First-principles data

rhombohedral lanthanum aluminate / r²SCAN0 / theoretical minimum direct band gap: 6.47 eV [lab value: band gap = 5.6 eV (single crystal, optical measurement)]
FeO (Fm-3m), on the r2SCAN+U structure / G0W0 from HSE06 / theoretical minimum direct band gap: 2.82 eV
chalcopyrite silver gallium sulfide (#122), on the r2SCAN structure / mTASK / theoretical minimum direct band gap: 2.58 eV [lab value: band gap = 2.7 eV (77 K, photoluminescence excitation)]
LiSrAl3N4 (P-1), on the r2SCAN structure / CAM-B3LYP / theoretical minimum direct band gap: 7.54 eV
trigonal cesium antimony chloride (#150), on the r2SCAN+rVV10 structure / G0W0 from HSE06 / theoretical minimum direct band gap: 4.19 eV [lab value: Cs3Sb2Cl9 (orthorhombic beta phase, Pnma): optical gap = 2.86 eV (UV-vis absorption)]
diopside (CaMgSi2O6) (C2/c) / B3LYP / theoretical minimum direct band gap: 7.21 eV
pyrite iron disulfide (#205) / HSE / theoretical minimum direct band gap: 2.73 eV
sulvanite copper niobium sulfide (#215), on the r2SCAN structure / LAK / theoretical minimum direct band gap: 2.31 eV
skutterudite CoAs3 (Im-3) / HSE06+D3 / theoretical minimum direct band gap: 0.77 eV [lab value: band gap = 0.25 eV (thermal gap, approximate)]
rhombohedral silver tantalate (#161), on the r2SCAN structure / G0W0 from r²SCAN / theoretical minimum direct band gap: 3.77 eV
layered LiCoO2 (R-3m), on the r2SCAN+U structure / HSE / theoretical minimum direct band gap: 4.31 eV
Na2ZnGe2S6 (#9), on the r2SCAN structure / r²SCANh / theoretical minimum direct band gap: 3.45 eV [lab value: band gap = 3.25 eV]
orthorhombic barium iodide / r²SCAN0 / theoretical minimum direct band gap: 5.28 eV
Mg3Al2Si3O12 (#230), on the r2SCAN structure / an optimally tuned hybrid / theoretical minimum direct band gap: 8.92 eV [lab value: band gap = 8.7 eV (pyrope, 300 K, normal-incidence specular reflectance)]
Sm2O3 (C2/m), on the r2SCAN structure / TASK (remark: 4f levels left out) / theoretical minimum direct band gap: 5.37 eV [lab value: Sm2O3 (B-form, C2/m): optical gap = 5.04 eV (film, 298 K, UV absorption edge)]
ZrSeS (#156) / r²SCANh / theoretical minimum direct band gap: 2.12 eV